Experimentally, ZnSc2Se4 (Fd-3m) has a band gap of 1.35 eV (powder, diffuse reflectance). Within DD-RSH-CAM with spin-orbit coupling, ZnSc2Se4 [Fd-3m] is found to have a computed energy gap of 1.19 eV.
Within HSE06, CdSnAs₄ [Pnma] is found to have a computed energy gap of 0.07 eV.